Simulation summary

1. B19 WIr (space group Pmma): PET-OMAD-S (machine-learned potential) average volume per atom 14.7 Å^3/atom; vs experiment: volume 14.78 Å³/atom (diffraction)
2. MoSi2-type Ni2Ta: r²SCAN average volume per atom 12.9 Å^3/atom; vs experiment: volume 13.23 Å³/atom (diffraction)
3. ordered Si0.5Ge0.5 (space group P-3m1), under uniaxial strain of +1.2% in the [0001] direction: rSCAN average volume per atom 21.6 Å^3/atom
4. CuMgP (space group P63/mmc): PET-OMat-S (machine-learned potential) average volume per atom 15.6 Å^3/atom
5. β-cristobalite silicon(IV) oxide (space group I-42d), biaxially strained by +3% in the (001) plane: r²SCAN average volume per atom 15.8 Å^3/atom; vs experiment: unstrained SiO2 (P3221): volume 12.56 Å³/atom (diffraction)
6. Ta2Mo3 (space group R-3m): r²SCAN average volume per atom 16.5 Å^3/atom
7. cubic boron monoarsenide, under uniaxial strain of +3% in the [111] direction: MACE-MPA-0 (machine-learned potential) average volume per atom 14.1 Å^3/atom; vs experiment: unstrained BAs (F-43m): volume 13.63 Å³/atom (diffraction)
8. AlBN2 (space group R3m), biaxially strained by -1.5% in the (0001) plane: MS2 average volume per atom 7.9 Å^3/atom